First-principles data

formula & symmetry & measured & functional & remark & ΔE$_f$ [eV atom⁻¹] \\
\hline
Sc$_2$InAlN$_4$ & Cm & - & optB88-vdW & doubtful: it includes the strain energy of another functional's geometry & -1.3 \\
MnNiS2 & R-3m & - & LDA & - & -0.4 \\
magnesium germanium nitride & P3m1 & - & PBEsol & doubtful & -0.5 \\
Ag$_3$Pt & Pm$\bar{3}$m & - & PBE & - & 0.0 \\
ZrVZn & Imma & - & PBE & - & -0.1 \\
CrPtTe$_4$ & P$\bar{3}$m1 & - & PET-OMat-S (machine-learned potential) & - & -0.3 \\
In$_4$GaAs$_5$ & Imm2 & - & r2SCAN & - & -0.4 \\
Sn2GeCSi8 & Cm & - & PET-OMat-S (machine-learned potential) & - & 0.3 \\
CdHgTe$_2$ & P3m1 & - & LDA & doubtful: it includes the strain energy of another functional's geometry & -0.2 \\
scheelite lutetium vanadate & - & - & PBEsol & - & -3.0 \\
In2PBr & Pmn21 & - & LDA & - & -0.4 \\
KAgO2 & P21/c & - & PBE & - & -0.7 \\
V$_2$CoNiSiGe & I2$_1$2$_1$2$_1$ & - & r2SCAN & doubtful: it includes the strain energy of another functional's geometry & -0.4 \\
Cr$_3$Mo$_3$Si$_2$ & R32 & - & MACE-MPA-0 (machine-learned potential) & - & -0.3 \\
hexagonal trilithium phosphide & P6$_3$/mmc & - & r2SCAN & doubtful: it includes the strain energy of another functional's geometry & -0.8 \\
La3Ac & Pm-3m & - & PET-OMat-S (machine-learned potential) & - & 0.0 \\
InGaTe2 & P-6m2 & - & r2SCAN+D3(BJ) & - & -0.4 \\
Ru2CoNi3Al6 & Cmmm & - & SevenNet-l3i5 (machine-learned potential) & - & -0.7 \\
Hf$_2$Zr$_3$C$_2$N$_3$ & Immm & - & PET-MAD-S 1.6 (machine-learned potential) & - & -1.7 \\
In6Se5S & Cm & - & SevenNet-l3i5+D3(BJ) (machine-learned potential) & - & -0.5 \\
Al$_2$Ga$_2$PAs$_2$Sb & P2 & - & PET-OMat-S (machine-learned potential) & - & -0.3 \\
TiVSi$_2$ & Immm & - & PET-OMat-S (machine-learned potential) & - & -0.4 \\
tetragonal yttrium oxide chloride & - & formation enthalpy = -1005 kJ/mol, or -3.472 eV/atom (powder, 298 K, solution calorimetry in 4 N HCl) & PBE & - & -3.1 \\
HfVSi$_4$ & Amm2 & - & PET-OMat-S (machine-learned potential) & - & -0.4 \\